First-principles data

Crystal & Symmetry & System & Method & Remark & Result & lab value \\
\hline
SrCa3Hf4O12 & Pm & - & r2SCANh & - & low-frequency dielectric constant 28.1 & - \\
(11$\bar{1}$) monoclinic Cr$_5$S$_8$ surface & C2/m, #12 & - & r2SCAN meta-GGA & - & electron work function 5.65 eV & - \\
rhombohedral CdGa$_4$As$_4$S & R3m, #160 & - & G0W0@r2SCAN (with r2SCAN's spin-orbit coupling added) & - & calculated minimum direct band gap (G0W0+SOC) 1.32 eV; calculated difference between the direct and fundamental band gaps (G0W0+SOC) 0.00 eV & - \\
orthorhombic Pt$_3$Cu$_3$Al$_2$ & Pmmm, #47 & - & DFT (PBEsol) & - & rigidity modulus 83 GPa; Young's modulus (Y) 220 GPa & - \\
orthorhombic InMoO$_4$ & Cmmm, #65 & - & r2SCAN+U & - & Λ$_{50}$ (r2SCAN+U phonon BTE, 300 K) 19.4 nm; four-phonon scattering fraction for heat-carrying modes at room temperature from the Boltzmann transport equation with r2SCAN+U 10.2 % & - \\
tetragonal MgHfPd & P4/nmm, #129 & - & r2SCAN meta-GGA & - & median-to-maximum ratio of the plasma frequencies along the three principal axes 1; flat-surface solar absorptance 41 %; daylight transmittance at a film thickness of 10 nm 20 %; Q$_{LSP}$ (−ε′/ε″) at 633 nm 0.00; reflectance R at λ = 633 nm 52 %; polarization contrast in reflectance at 633 nm 11 points & - \\
orthorhombic GeSeS & I2$_1$2$_1$2$_1$, #24 & temperature: 900, bands: hse06, carriers: holes, doping: 19 & strained cells' levels (r2SCAN, without spin-orbit coupling) & - & hole deformation potential Ξ$_h$ 1.3 eV & - \\
tetragonal MnPt & P4/mmm, #123 & - & DFT (PBEsol) & - & highest spin polarisation of the phonon-limited conductivity along any direction 0.00 %; unsigned mean current spin polarisation with phonon scattering alone 0.00 %; e-ph-limited resistivity at room temperature, minimised over current direction 10.14 uOhm cm & - \\
Sb4PSe7 & P-3m1 & wavelength: 550, thickness: 10 & r2SCAN, for the best-conducting or the mean polarisation & above a zero of ε1 at 0.36 eV that is too damped to count & lowest plasmon energy ħω_p (highest-conductivity or averaged polarization) 18.23 eV & - \\
(211) cubic Pu$_3$Al surface & Pm$\bar{3}$m, #221 & - & r2SCAN meta-GGA & - & electron work function 2.97 eV & - \\
WRh5 & Cmcm & - & r2SCAN meta-GGA & - & compression modulus 299 GPa & - \\
defect chalcopyrite CdGa2S4 & I-4 & element: Cd & r2SCAN, harmonic & - & r2SCAN frequency of the lowest optical mode at Γ (negative values denote imaginary frequencies) 83 cm-1; ω$_{max}$(Γ) (r2SCAN, no LO-TO splitting) 363 cm-1; ω$_{min}$ at cell-doubling q-points (r2SCAN, negative if imaginary) 44 cm-1; phonon ω$_{min}$ (r2SCAN, negative if imaginary, else 0) 0 cm-1; maximum phonon energy ħω_max (r²SCAN) 389 cm-1; centre of gravity of the r²SCAN vibrational density of states 216 cm-1 & highest zone-centre phonon 363 cm⁻¹ (single crystal, room-temperature Raman) \\